DFT results

Experimentally, LaMn2Si2 (I4/mmm) has a volume of 18.03 Å³/atom (diffraction). When tetragonal LaMn2Si2 [I4/mmm, No. 139] is calculated with GGA-PBE, the cell volume per atom is 17.1 Å3/atom.
When orthorhombic TiGeSi [F222, No. 22] is calculated with PET-MAD-S 1.6 (machine-learned potential), the cell volume per atom is 14.8 Å3/atom.